Calculated properties

According to DFT (LDA), L10 FePt in P4/mmm, No. 123 (-1% biaxial strain in the (001) plane) has a Fermi velocity averaged over the Fermi surface of 4.300 10⁵ m/s, a spin polarization near E_F of -8.21 %, a largest local magnetic moment (spin contribution) of 2.628 Bohr magnetons, a strain energy of 3.320 meV per atom and an average in-plane stress (σ_xx + σ_yy)/2 (tensile > 0) of -4.137 GPa. In the lab, FePt (P4/mmm) shows an ordered moment of 2.8 μB (for Fe, by neutron diffraction, on a bulk sample). According to rev-vdW-DF2, PtPdSi in F-43m (+3% uniaxial strain along [001], other dimensions held) (remark: doubtful: differences from other cells or methods may come from unequal k-meshes, smearings or other settings) has a minimum optical phonon frequency ω_min at the Γ point (imaginary modes negative) of 151.3 cm^-1.